DFT results

## GeTe in P6_3mc
r2SCAN+rVV10 results
bulk modulus B: 29 GPa
experimental value: GeTe (R3m): bulk modulus 49.9 GPa

## LiSiY(10-14) surface in P6_3/mmc
PBEsol results
vacuum work function: 3.25 eV

## Ti5V2O13 in P-1
r2SCANh results
net magnetic moment μ: 0.00 μ_B/atom

## K2BaNi3O6 in P-1
r2SCAN+U results
heat of formation: -1.48 eV atom⁻¹

## Ge3S4Sn in R3
r2SCANh results
theoretical Eg: 2.28 eV
experimental value: Ge0.75Sn0.25S (Pnma): band gap 1.4 eV (nanostructure, diffuse reflectance)

## AgAlGeSe4 in I-4, temperature: 300
r²SCAN results
r2SCAN Boltzmann-transport lattice thermal conductivity κl along the best-conducting direction at 300 K: 2.13 W/(m·K)
average lattice thermal conductivity κL at 300 K without isotope scattering (Boltzmann transport equation, r2SCAN): 2.14 W/(m·K)
four-phonon scattering fraction for heat-carrying modes at 300 K from the Boltzmann transport equation with r2SCAN: 14.9 %
phonon mean free path at 50% cumulative lattice thermal conductivity at 300 K (BTE, r2SCAN): 67.7 nm
r2SCAN-BTE κl ∥ a at 300 K: 2.13 W/(m·K)
κ_lat,b (300 K, BTE, r2SCAN): 2.13 W/(m·K)

## CoSiTa in F-43m
HSE06 results
theoretical Eg^dir: 2.28 eV

## Be2O6SbSc in R-3
r²SCAN results
absolute ratio of negative- to positive-Grüneisen mode contributions to thermal expansion at 300 K, calculated with r²SCAN: 2 %
orientationally averaged coefficient of linear thermal expansion αL at 300 K from fully quasiharmonic r²SCAN calculations: 3.7 ppm/K

## alpha-SSn, temperature: 600, bands: hse06, doping: 19
r2SCAN's bands fitted to HSE06's (with spin-orbit coupling) results
Eg used (HSE06+SOC, < 0 for band overlap): 1.16 eV

## FeO3Ti in Pna2_1
r2SCAN+U results
net magnetic moment μ: 0.00 μ_B/atom

## Cl6KV(21-31) surface in R-3
r2SCAN+rVV10 results
remark: may be polar
E_surf: 0.22 J/m^2

## NaO6PbVZr in R3m
r²SCAN results
r2SCAN electronic dielectric constant: 5.71